GaV$_{2}$C (P6$_{3}$/mmc)
functional: r²SCAN
lattice constant a: 2.917 angstrom
unit cell dimension c: 12.79 angstrom
density: 6.471 g/cm^3
average nearest-neighbor distance: 2.180 angstrom
measured: a = 2.937, c = 12.875 Å (295 K, powder XRD), density = 6.39 g/cm³ (theoretical density from lattice parameters)

TiNi (P31m)
functional: PBEsol
lattice constant a: 7.162 angstrom
unit cell dimension c: 5.286 angstrom
density: 6.782 g/cm^3
average nearest-neighbor distance: 2.456 angstrom
shortest Ni–X distance (X in the first shell): 2.408 angstrom
longest Ni bond length in the first coordination shell: 2.878 angstrom
measured: TiNi (phase not stated): density = 6.45 g/cm³ (55-Nitinol, near-equiatomic)

ordered InP$_{0.25}$As$_{0.25}$Sb$_{0.5}$ (Amm2), at 1 GPa
functional: r²SCAN
lattice constant a: 4.413 angstrom
lattice constant b: 8.826 angstrom
unit cell dimension c: 12.50 angstrom
density: 5.517 g/cm^3
average nearest-neighbor distance: 2.654 angstrom
⟨d⟩ from the In site to its 4 NNs: 2.706 angstrom

Ta$_{2}$SrBa$_{3}$O$_{9}$ (P6$_{3}$/m), +1.6% biaxial strain in the (0001) plane
functional: HSE06
lattice constant a: 6.173 angstrom
unit cell dimension c: 15.26 angstrom
density: 6.629 g/cm^3
average nearest-neighbor distance: 2.144 angstrom
shortest Ta–X distance (X in the first shell): 1.899 angstrom
longest Ta bond length in the first coordination shell: 2.135 angstrom
measured: unstrained Ta2SrBa3O9 (P63/m): a = 6.078, c = 15.336 Å (diffraction)

2H-WS2 (P63/mmc)
functional: r²SCAN+rVV10
lattice constant a: 3.173 angstrom
unit cell dimension c: 12.48 angstrom
density: 7.566 g/cm^3
average nearest-neighbor distance: 2.409 angstrom
smallest separation between any tungsten atom and another atom: 2.409 angstrom
measured: a = 3.154, c = 12.362 Å (tungstenite), density = 7.7325 g/cm³ (molybdenite, 299 K, X-ray diffraction)

tetragonal strontium stannate (I4/mcm)
functional: HSE06
lattice constant a: 5.674 angstrom
unit cell dimension c: 8.215 angstrom
density: 6.387 g/cm^3
average nearest-neighbor distance: 2.159 angstrom
shortest O–X distance (X in the first shell): 2.049 angstrom
longest O bond length in the first coordination shell: 2.054 angstrom
measured: SrSnO3 (orthorhombic, Pnma): density = 6.56 g/cm³ (powder, X-ray density)

ordered Mg$_{0.5}$Cd$_{0.25}$Zn$_{0.25}$O (Pm)
functional: PBEsol
lattice constant a: 5.320 angstrom
lattice constant b: 3.329 angstrom
unit cell dimension c: 5.816 angstrom
density: 4.682 g/cm^3
average nearest-neighbor distance: 1.990 angstrom
β (conventional cell): 90.42 °

URb$_{2}$Br$_{6}$ (Fm-3m)
functional: PBEsol
lattice constant a: 10.85 angstrom
density: 4.622 g/cm^3
average nearest-neighbor distance: 2.987 angstrom